Simulation summary

Ti6Ge5 (Ibam, #72) / r2SCAN meta-GGA / lowest antisite pair formation energy: 3.64 eV
YPt2Al2 (P4/nmm, #129) / r2SCAN meta-GGA / formation energy from the elements: -1.2 eV per atom
trigonal FeGa2S4 / r2SCAN+rVV10 / interlayer sliding barrier: 1.60 meV Å⁻²
Ti4N5 (I4/m, #87) / r2SCAN meta-GGA (remark: −1.32 eV on another face) / Cl adsorption energy (r2SCAN): -0.99 eV
RbSnTe3 (P-1), (100) surface / RPBE (remark: relaxed again to a b axis 15% longer than its try's) / E_ads(H) from RPBE: 0.68 eV
Gd3N2Se (P-3m1, #164) / HSE06 hybrid DFT / calculated E_g: 0.0 eV
Ni15Ti4O24 (P-3m1, #164) / r2SCAN meta-GGA / calculated density: 5.65 g/cm3 / energy above the lowest-energy combination of other phases: -5 meV atom⁻¹ / atomisation energy per atom: 5.42 eV per atom
α-Bi2Mo3O12 / r2SCAN meta-GGA / V/N: 14 Å³ per atom; vs measured: volume = 14.13 Å³/atom (296 K, diffraction)
Ca8Y7Bi8AlSe32 (Cm, #8) / HSEsol / total magnetic moment per atom: 0.0 μB/atom
Hg2CdSe3 (Cc) / r2SCANh / calculated E_g^dir: 0.37 eV / calculated density: 7.14 g/cm3 / energy above the lowest-energy combination of other phases: 4 meV atom⁻¹
BiCuO2 (P2_1/m, #11) / r2SCAN+rVV10 / V/N: 16 Å³ per atom
ScPd (Pm-3m), (211) surface / DFT (PBEsol) / E_surf: 1.5 J/m²
Hg7Cd4PdTe8S4 (P1, #1) / r2SCAN+rVV10 / calculated density: 7.03 g/cm3 / energy above the lowest-energy combination of other phases: 116 meV atom⁻¹ / atomisation energy per atom: 2.25 eV per atom
PdSnSe2 (Pbcm, #57) / r2SCAN meta-GGA / G: 20 GPa / elastic modulus: 54 GPa
Ca11Sn(O2)6F12 (P1, #1) / HSE06 hybrid DFT / calculated E_g: 4.7 eV
Hf2CoCuGe2 (Pmc2_1, #26) / r2SCAN meta-GGA / V/N: 15 Å³ per atom
Ba6Ga2O8(O2) (I4/m, #87) / r2SCAN meta-GGA / formation energy from the elements: -2.5 eV per atom
MnIr2 (Immm, #71) / r2SCAN meta-GGA / total magnetic moment per atom: 0.0 μB/atom
Sm3BiO6 (Ia-3, #206) / r2SCAN+rVV10 / calculated density: 7.64 g/cm3 / energy above the lowest-energy combination of other phases: 26 meV atom⁻¹
NaLiGe4O9 (Pca2_1, #29), neutral oxygen vacancy (VO), μ_O at the O-rich limit / HSE06 hybrid DFT / formation energy: 3.6 eV
Ge3As2Te6 (R-3m) / r2SCAN+rVV10 / bulk modulus K: 41 GPa
Li2Y2B2TeO10 (P2_1/c, #14) / r2SCAN meta-GGA / V/N: 11 Å³ per atom
Sr2TmTaO6 (P2_1/c, #14), (10-1) surface / r2SCAN meta-GGA / E_surf: 1.3 J/m²
MgZn4Te5 (P3m1, #156) / G0W0 from r2SCAN (with r2SCAN's spin-orbit coupling added) / minimum vertical band gap from one-shot GW with spin-orbit coupling: 2.36 eV / calculated E_g,dir − E_g (G0W0+SOC): 0.00 eV